Formula; Space group; Theory; Result; measured
O12SSi3Yb5; P63/m; r²SCAN; "nearest neighbours (Si–O) 1.60 Å; nearest neighbours (Yb–O) 2.25 Å; nearest neighbours (Yb–S) 2.89 Å"; -
AsBRh3Sr; Cmcm; r²SCAN; resistivity times mean free path along worst axis 35.4 ×10⁻¹⁶ Ω m²; -
α-C2Gd; -; r²SCAN; "reflectance (450 nm) 54 %; reflectance (550 nm) 62 %; reflectance (633 nm) 62 %; reflectance (650 nm) 65 %"; -
Br2HPu; P63/mmc; r²SCAN+rVV10; "electrons per atom (filled shells, Pu 6d) 2.0; electrons per atom (filled shells, Pu 5f) 5.3; band centre from the valence band top (filled shells, Pu 5f) -0.86 eV; electrons per atom (filled shells, H 1s) 1.0; band centre from the valence band top (filled shells, H 1s) -3.53 eV; electrons per atom (filled shells, Br 4p) 5.2"; -
Ni2HfGa intermetallic; P63/mmc; r²SCAN; "unscreened plasma energy of free electrons 4.54 eV; least unscreened plasma energy over polarisations 3.41 eV; lowest plasmon 14.87 eV; sunlight absorbed by an opaque piece 48 %; daylight through a 10 nm film 33 %; width of hyperbolic range 0.00 eV"; -
Hf3Ti2Zn; Cmmm; r²SCAN; volume 19 Å³/atom; -
As2GeSe3Y6; C2/m; r²SCAN; "states at the Fermi level per eV per atom of its element (Y 4d) 0.46; states at the Fermi level per eV per atom of its element (Ge 4s) 0.002; states at the Fermi level per eV per atom of its element (Ge 4p) 0.10; states at the Fermi level per eV per atom of its element (As 4s) 0.002; states at the Fermi level per eV per atom of its element (As 4p) 0.066; states at the Fermi level per eV per atom of its element (Se 4p) 0.061"; -
NbSBr3; C2/c; r²SCAN+rVV10; "nearest neighbours (S–S) 2.03 Å; nearest neighbours (Nb–S) 2.44 Å; nearest neighbours (Nb–Br) 2.51 Å"; -
calcium aluminum silicide CaAlSi; P63/mmc; r²SCAN; "absorption of a small sphere in water (400 to 700 nm) 14 μm²/μm³; absorption of a small sphere in water (700 to 1350 nm) 6.0 μm²/μm³"; -
FePtCu; P21/m; r²SCAN; formation energy -0.2 eV/atom; -
ClHIK; Pm; r²SCAN+rVV10; "electrons per atom (filled shells, K 3p) 6.0; band centre from the valence band top (filled shells, K 3p) -12.54 eV; electrons per atom (filled shells, H 1s) 0.5; band centre from the valence band top (filled shells, H 1s) -5.88 eV; electrons per atom (filled shells, I 5p) 5.7; band centre from the valence band top (filled shells, I 5p) -0.57 eV"; -
antiperovskite AuORb3; Pm-3m; r²SCAN+rVV10; volume 32 Å³/atom; volume 33.29 Å³/atom (diffraction)